When Hf(Y) in delafossite CuO2Y (space group R-3m) (1 in every 7 substituted) is calculated with r²SCAN+D3(BJ), the calculated widest gap near the Fermi level is 2.735 eV and the calculated gap between filled and empty levels is 0.000 eV. Measurements on undoped CuO2Y (phase not stated) find an optical gap of 3.5 eV.

When Hf4S5Se5Zr (space group P3m1) is calculated with SCAN0, the calculated widest gap near the Fermi level is 1.920 eV and the calculated gap between filled and empty levels is 1.920 eV.

When neutral V(Cd) (site 2 of 2) in Cd2HgS3 (space group P63mc) (simulation box of 36 atoms) is calculated with PBEsol0 (remark: doubtful: a hybrid seldom loses a moment, so this one has probably kept a false state from its start), the calculated widest gap near the Fermi level is 1.093 eV, the calculated gap between filled and empty levels is 0.000 eV, the net spin moment of the cell is 0.000 μB and the largest spin moment on one atom is 0.097 μB.

We ran DD-r²SCANH on Ti substituting for Sc in ScAlO3 perovskite (space group Pnma) (1 in 8) (remark: doubtful) and found that its calculated widest gap near the Fermi level is 4.300 eV.

When AgCNO (space group P21/m) is calculated with PBE0, the calculated widest gap near the Fermi level is 5.221 eV and the calculated gap between filled and empty levels is 5.221 eV.

When Al(Hg) (site 3 of 3) in BeHg3S4 (space group P1) (1 in every 12 substituted) is calculated with HSE06, the calculated widest gap near the Fermi level is 1.348 eV and the calculated gap between filled and empty levels is 0.000 eV.

When BGe5N8 (space group Cc) (intermediate pair) is calculated with r²SCAN+D3(BJ)-ATM, the calculated widest gap near the Fermi level is 2.671 eV and the calculated gap between filled and empty levels is 0.000 eV.

When CdGeO4Zn (space group Cm) is calculated with rev-vdW-DF2, the calculated widest gap near the Fermi level is 0.612 eV and the calculated gap between filled and empty levels is 0.612 eV.

When neutral V(Te) (4-fold site) in Cd2HgTe3 (space group C2) (simulation box of 24 atoms) is calculated with HSE12s, the calculated widest gap near the Fermi level is 0.613 eV and the calculated gap between filled and empty levels is 0.613 eV.

We ran HSE06 on rock-salt YN (space group Fm-3m) and found that its calculated widest gap near the Fermi level is 1.114 eV and its calculated gap between filled and empty levels is 1.114 eV. As measured, YN (Fm-3m) has a band gap of 1.5 eV.

We ran HSEsol on H(O) (site 3 of 3) in O5Ta2 (space group Cmmm) (x_H = 10%) and found that its calculated widest gap near the Fermi level is 3.407 eV, its calculated gap between filled and empty levels is 0.065 eV, its net spin moment of the cell is 1 μB and its largest spin moment on one atom is 0.175 μB. As measured, undoped O5Ta2 (phase not stated) has a band gap of 3.9 eV.

When Ag(Sn) in kesterite Cu2Se4SnZn (space group I-4) (1 in every 4 substituted) is calculated with HSE06, the calculated widest gap near the Fermi level is 0.541 eV and the calculated gap between filled and empty levels is 0.000 eV. Measurements on undoped Cu2Se4SnZn (tetragonal (kesterite or stannite), I-4) find a band gap of 0.93 eV (300 K, spectroscopic ellipsometry).